First-principles data

[r2SCAN] rutile (TiO2), (110) surface, 12.9 Å thin film: VBM depth below vacuum = 7.77 eV; vs lab value: ionisation energy 8.2 eV ((110) face)
[rVV10] monoclinic ordered ThSe0.5S2.5 (Pm, no. 6), freestanding sheet, 1 monolayer: cleaving energy = 0.32 J/m^2